Compound	Symmetry	System	Theory	Remark	Formation energy per atom [eV/atom]	experiment
alpha-quartz O2Si	-	-	PBE+D3(BJ)	doubtful: it includes the strain energy of another functional's geometry	-2.63	formation enthalpy = -911 kJ/mol (α-quartz, 298 K)
Cd4TeSeS2	Cm	-	revPBE	-	-0.59	-
GaLi2SbZn2	Pm	-	GGA-PBE	-	-0.27	-
Fe25Sm2Y2Zr	Cmmm	-	GGA-PBE	-	-0.03	-
Sb3ScSe4Te2	R3m	-	DFT-LDA	-	-0.51	-
Mo2Se3Te	P-3m1	P-3m1 order with 6% unlike pairs	PET-OMat-S+D3(BJ) (machine-learned potential)	-	-0.56	-
AuInO	Cmme	-	MACE-MPA-0 (machine-learned potential)	-	-0.33	-
GeO4Ti	Cmmm	-	GGA-PBE	-	-2.32	-
O8Si3Ti	R-3m	ordered R-3m structure with 38% unlike-atom pairs	GGA-PBEsol	-	-2.90	-
AuCu3-type Sn3Y	-	-	r²SCAN	-	-0.41	formation enthalpy = -209.2 kJ/mol, or -0.5421 eV/atom (calorimetry)
galena (PbS)	-	-	DFT-LDA	-	-0.62	formation enthalpy = -100.4 kJ/mol (298 K)
ordered Zn0.75Hg0.25Te	Amm2	Ima2 site ordering	PBE+D4	doubtful: it includes the strain energy of another functional's geometry	-0.31	-
CaAl2Si2-type As2BaMg2	-	-	GGA-PBE	-	-0.95	-
ordered In0.5Ga0.5As	Aem2	-	r²SCAN	-	-0.41	-
Ge2HfO10Zr2	R-3m	-	MACE-MPA-0 (machine-learned potential)	-	-2.58	-
T1-phase NaNbO3	Cmcm	-	DFT-LDA	doubtful: it includes the strain energy of another functional's geometry	-2.85	NaNbO3 (Pbcm): formation enthalpy = -1315.9 kJ/mol, or -2.7277 eV/atom (298 K)
Al5PAs4	I-4m2	-	GGA-PBE	-	-0.51	-
Ge7C3	Imm2	-	GGA-PBEsol	-	0.45	-
Se2Te2TiW	P3m1	-	r2SCAN+rVV10	doubtful: it includes the strain energy of another functional's geometry	-0.59	-
ordered Cd0.75Hg0.25S0.75Se0.25	P3m1	-	GGA-PBE	-	-0.51	-
In2NbO8Sb	Cm	-	optB88-vdW	doubtful: it includes the strain energy of another functional's geometry	-1.96	-
O5SiW	Pm	-	r²SCAN	doubtful: it includes the strain energy of another functional's geometry	-2.32	-
BrCs2Na2P	P4mm	-	DFT-LDA	-	-1.00	-
ordered Sc0.5Al0.5N	I41/amd	-	DFT-LDA	-	-2.09	-
ordered Mg0.25Cd0.5Zn0.25S	P3m1	-	GGA-PBEsol	-	-0.85	-
Ge3SSe2	P-3m1	-	PET-MAD-S 1.6 (machine-learned potential)	-	-0.15	-
NbS6Sn2	P-3m1	-	r²SCAN	doubtful: it includes the strain energy of another functional's geometry	-0.68	-
LiCl	Pm-3m	-	GGA-PBE	-	-1.58	LiCl (Fm-3m): formation enthalpy = -408.6 kJ/mol (298 K)
C3NbSi2	P3m1	-	GGA-PBEsol	-	0.04	-
Bi3Ga2SbTl2	Pm	-	optB88-vdW	doubtful: it relaxed to a cell whose proportions differ from the given one's by over 8%	0.07	-
InLi2Nd	Fm-3m	-	SCAN	not the ground state	-0.38	-
TaNb2N3	Immm	-	SCAN	doubtful: it includes the strain energy of another functional's geometry	-1.07	-